First-principles data

SrY2Al9 [R-3m]; DFT-r2SCAN; mean atomic volume 20.2 Å^3/atom
Ga3AlP2Sb2 [P3m1]; SevenNet-0 (machine-learned potential) (remark: without LO-TO splitting); highest optical phonon frequency at Γ 396 cm^-1
rhombohedral Ta₂ZrWC₃ [R3m]; HISS+SOC; density of states within about 0.2 eV of the Fermi energy 0.238 states/eV per atom
Ru5Cu3 [P-6m2]; PET-OMAD-S (machine-learned potential); mean atomic volume 12.8 Å^3/atom
hexagonal ditantalum nitride [P-31m]; vdW-DF3-opt1; formation energy -1.09 eV atom⁻¹ [measured: formation enthalpy = -270.7 kJ/mol, or -0.9352 eV/atom (298.15 K, combustion bomb calorimetry)]
orthorhombic CuGaSeTe [I2₁2₁2₁], +2.4% biaxial strain parallel to (100); DFT-r2SCAN; softest optical mode frequency at q = 0 (negative if unstable) 61.71 cm^-1
rhombohedral CdHgZn₂S₄ [R3m]; B1WC; theoretical band gap 1.58 eV
tetragonal Mg₃RhCd₂ [P4/mmm]; DFT (LDA); softest optical mode frequency at q = 0 (negative if unstable) 73.02 cm^-1
trigonal Ga₄N₃As [P3m1], [1-100] axis strained uniaxially by -1.5%; r²SCAN+SOC; density of states within about 0.2 eV of the Fermi energy 0.093 states/eV per atom; E(ε) − E(0) 1.819 meV atom⁻¹; σ (uniaxial, tension positive) -2.795 GPa
trigonal CaAg₂Te₂ [P-3m1]; MS2; hole effective mass (harmonic mean over directions) 0.260 m_0
tetragonal VTiRh₆ [P4/mmm]; DFT-PBEsol; bulk modulus B 274 GPa
tetragonal Sc₂ZnAl [P4/mmm], +1% biaxial strain parallel to (110); r²SCAN+D3(BJ); density of states within about 0.2 eV of the Fermi energy 0.567 states/eV per atom; average Fermi velocity 3.871 10⁵ m/s; E(ε) − E(0) 2.387 meV atom⁻¹; average in-plane stress (tensile positive) 1.965 GPa
tetragonal Ba₂PtAgN [P4/mmm]; SevenNet-0 (machine-learned potential); softest optical mode frequency at q = 0 (negative if unstable) 44.18 cm^-1
trigonal Ga₂AlAsSb₂ [P3m1]; BEEF-vdW; theoretical band gap 0.00 eV
tetragonal Cu₄MnSe₄ [I-42m], at a pressure of 16 GPa; DFT-r2SCAN; ΔV/V_0 -14.84 %
KRbMgZn2Se4 [Cm]; DFT-PBEsol; polycrystalline shear wave velocity 1.978 km s⁻¹; Θ_D (elastic) 223.6 K
cubic LaPd₂ [Fd-3m]; DFT-PBEsol (remark: without LO-TO splitting); highest optical phonon frequency at Γ 240 cm^-1
trigonal Ba₃Hf₂SnO₉ [P-3m1]; DFT-r2SCAN; average electron effective mass 0.76 m_0
monoclinic ScGaAl₂N₄ [P2/m]; DFT-PBEsol; hole effective mass (harmonic mean over directions) 0.512 m_0; isotropic shear modulus μ (Hill approximation) 164.6 GPa; Hill-averaged Young's modulus 401.1 GPa; isotropic Poisson ratio (VRH) 0.218; longitudinal sound velocity v_l (polycrystalline) 9.556 km s⁻¹
monoclinic MgGeSbAsO₈ [Cm]; DD-RSH-CAM; theoretical band gap 5.18 eV
orthorhombic ScV₂N₃ [Immm]; DFT-HSE06 (remark: doubtful: it includes the strain energy of another functional's geometry); formation energy -1.31 eV atom⁻¹
monoclinic MoW₂Ru₃Ni₆ [C2/m]; vdW-DF (remark: doubtful: it includes the strain energy of another functional's geometry); formation energy 0.02 eV atom⁻¹
orthorhombic InAlPSb [P222₁], in the InAlAsSb lattice; MACE-MPA-0 (machine-learned potential) (remark: without LO-TO splitting); highest optical phonon frequency at Γ 323 cm^-1
monoclinic AuNO₂F₆ [P2/m], at a pressure of 1 GPa; HSE06+D3(BJ) (remark: without LO-TO splitting); highest optical phonon frequency at Γ 2523 cm^-1
tetragonal CuScCl₄ [I-4]; vdW-DF3-opt2; mean atomic volume 24.7 Å^3/atom
tetragonal MgCu₂SnSe₄ [P-42m]; PET-OMat-S (machine-learned potential); bulk modulus B 53 GPa
rhombohedral Zn₅SSe₃Te [R3m]; DFT-PBEsol; density of states within about 0.2 eV of the Fermi energy 0.183 states/eV per atom
YZn2Ge [Amm2]; DFT-r2SCAN; density of states within about 0.2 eV of the Fermi energy 0.327 states/eV per atom
chalcopyrite zinc tin phosphide; PET-OMAD-S (machine-learned potential); mean atomic volume 22.3 Å^3/atom
trigonal CoNiCuAl₂ [P3m1]; PET-OMat-S (machine-learned potential) (remark: without LO-TO splitting); highest optical phonon frequency at Γ 392 cm^-1
triclinic ordered Si₀.₂₅Ge₀.₇₅S₂ [P1]; HSE06+D3(BJ); formation energy -0.59 eV atom⁻¹
trigonal NiCuPb₂ [P-3m1], in the NiCuSb₂ lattice; PBEsol+DMFT; largest screened d-shell local moment in the paramagnetic phase 0.052 Bohr magnetons; largest instantaneous d-electron local moment 0.954 Bohr magnetons; QP mass enhancement 1.149